First-principles data

Compound & Space group & System & Method & Remark & Result & lab value \\
\hline
GaInAs$_2$ & P3m1, no. 156 & - & PBE & - & mean atomic volume 26.7 Å3/atom & - \\
Al$_2$Ga$_3$InP$_2$As$_4$ & P1, no. 1 & - & GFN1-xTB (tight binding) & - & mean atomic volume 23.0 Å3/atom & - \\
NiFeCl$_4$ & Cmmm, no. 65 & - & optB88-vdW & - & magnetization M 0.38 μB per atom & - \\
Cr$_2$Ta$_3$HfC$_6$ & C2, no. 5 & in the ferromagnetic phase & PBEsol & - & mean atomic volume 10.5 Å3/atom & - \\
NiTiGeSi & Pmn2$_1$, no. 31 & shear strain of +2.25% between the [001] and [100] directions & PBE & - & mean density of states in a window of roughly ±0.2 eV centred on E$_F$ 0.338 states/eV per atom; E$_{strained}$ − E$_{unstrained}$ 0.617 meV per atom; stress in shear 0.641 GPa & - \\
AlScN$_2$ & R3m, no. 160 & under biaxial strain of -0.75% in the (10$\bar{1}$0) plane & PBEsol & - & lowest zone-centre optic mode frequency (negative when imaginary) 158.1 cm⁻¹; mean clamped-ion dielectric constant 6.003; orientationally averaged refractive index in the long-wavelength limit 2.450 & - \\
4H-ZnS & P63mc & -1.5% biaxial strain in the (0001) plane & PBE & - & mean atomic volume 19.8 Å3/atom & unstrained ZnS (4-layer polytype, P63mc): volume = 19.81 Å³/atom (diffraction) \\
TiRuSi$_4$ & R$\bar{3}$m, no. 166 & - & MACE-MPA-0 (machine-learned potential) & - & mean atomic volume 15.3 Å3/atom & - \\
Hf$_2$AlKO$_6$ & Fm$\bar{3}$m, no. 225 & - & PBE & - & theoretical bandgap 0.00 eV & - \\
HfN & P6$_3$mc, no. 186 & - & LDA & - & mean atomic volume 14.1 Å3/atom & HfN (Fm-3m): volume = 11.53 Å³/atom (diffraction) \\
TiSiC$_2$ & P3m1, no. 156 & - & r²SCAN & - & c$_{33}$ 380.4 GPa; c$_{44}$ 49.82 GPa; Poisson's ratio from the Hill-averaged bulk and shear moduli 0.304; polycrystalline longitudinal sound velocity 9.310 km/s; v$_t$ (polycrystal) 4.939 km/s; Debye temperature from elastic constants 724.0 K & - \\
TaBiC$_2$ & R3m, no. 160 & - & PBE+D3(BJ) & - & electron band mass 0.58 m₀ & - \\
CdLaLiAs$_2$ & Pmmm, no. 47 & fixed LiLaCdP$_2$ cell & PBEsol & - & mean density of states in a window of roughly ±0.2 eV centred on E$_F$ 0.255 states/eV per atom & - \\
VFeZn12 & Cmmm & - & PBE & - & unit-cell edge length a 6.695 angstrom; lattice parameter b 8.135 angstrom; lattice parameter c 8.007 angstrom & - \\
GaS & - & sheet, uniaxial ΔL/L$_0$ = +0.8% along the in-plane direction orthogonal to a shortest lattice vector & PET-OMat-S (machine-learned potential) & - & lowest zone-centre optic mode frequency (negative when imaginary) 68.26 cm⁻¹ & - \\
NiFe$_3$P$_4$ & Pm, no. 6 & uniaxially strained by -1.5% along [100] & revTPSS & - & mean density of states in a window of roughly ±0.2 eV centred on E$_F$ 0.326 states/eV per atom; E$_{strained}$ − E$_{unstrained}$ 3.159 meV per atom; applied uniaxial stress (σ > 0 for tension) -6.069 GPa & - \\
Mn3Pt & P63/mmc & +4.5% uniaxial strain along [1-100] & LDA & - & theoretical bandgap 0.00 eV & unstrained Mn3Pt (cubic L1_2, Pm-3m): band gap = 0 eV (metallic, no gap) \\
tetragonal perovskite TiBaO$_3$ & - & - & r²SCAN & without LO-TO splitting & highest optical phonon frequency at Γ 552 cm⁻¹ & highest zone-centre phonon = 515 cm⁻¹ (single crystal, Raman) \\
Pt$_2$NbS$_6$ & C2/m, no. 12 & - & PBE+D3(BJ) & - & theoretical bandgap 0.00 eV & - \\
CdMgGe$_2$O$_4$ & P4mm, no. 99 & - & HSE06@PBE & - & theoretical bandgap 1.33 eV & - \\
SnSb2Te4 & - & sheet & r²SCAN & - & CBM depth below vacuum 4.19 eV & - \\
NbCu & P-6m2 & - & MACE-MPA-0 (machine-learned potential) & doubtful: the cell is unstable against strain in DFT & c$_{11}$ 149.9 GPa; c$_{12}$ 198.8 GPa; c$_{13}$ 76.81 GPa; c$_{33}$ 156.2 GPa; c$_{44}$ 20.64 GPa & - \\
Sn4GeSeTe4 & R3m & at 3 GPa & PBE & - & volume strain ε$_V$ -7.366 % & - \\
InSc$_4$N$_5$ & Immm, no. 71 & +2.4% strain along the [001] axis, no transverse cell relaxation & GLLB-SC & - & electron band mass 0.41 m₀ & - \\
Hf$_2$S$_2$SeTe & P3m1, no. 156 & under biaxial strain of -1.2% in the (0001) plane & PBE+D3(BJ) & - & unit-cell edge length a 3.560 angstrom; lattice parameter c 12.80 angstrom; crystallographic density D$_x$ 7.421 g cm⁻³; avg. NN distance r$_{NN}$ 2.622 angstrom; distance from sulfur to the closest atom in its first coordination shell 2.510 angstrom; longest S–X distance (X = first-shell neighbor) 2.555 angstrom & - \\
NiCoSi$_4$ & P4/mmm, no. 123 & under biaxial strain of +1.5% in the (001) plane & PBE & - & mean density of states in a window of roughly ±0.2 eV centred on E$_F$ 0.178 states/eV per atom & - \\
Mn$_2$Co$_3$S$_2$ & R$\bar{3}$m, no. 166 & under biaxial strain of -4.5% in the (0001) plane & WC & - & mean density of states in a window of roughly ±0.2 eV centred on E$_F$ 0.754 states/eV per atom; spin polarisation in the vicinity of the Fermi level 72.87 %; largest atomic spin magnetic moment 3.483 μ_B & - \\
PtZrSe$_4$ & P2/m, no. 10 & at a pressure of 3 GPa & PBE0 & - & theoretical bandgap 0.00 eV & - \\
Gd3Cu8Al & P63/mmc & - & PBE+U & - & formation enthalpy -0.20 eV atom⁻¹ & - \\
Ta$_3$Mn$_3$YGe$_6$ & P6mm, no. 183 & - & AM05 & - & mean density of states in a window of roughly ±0.4 eV centred on E$_F$ 0.487 states/eV per atom; spin polarisation in the vicinity of the Fermi level 9.67 %; largest atomic spin magnetic moment 2.117 μ_B & - \\
InBNAs & P$\bar{6}$m2, no. 187 & - & PBE+D3(BJ) & - & mean atomic volume 18.2 Å3/atom & - \\
TiSiCSn & Pmm2 & - & PBE & - & magnetization M 0.28 μB per atom & - \\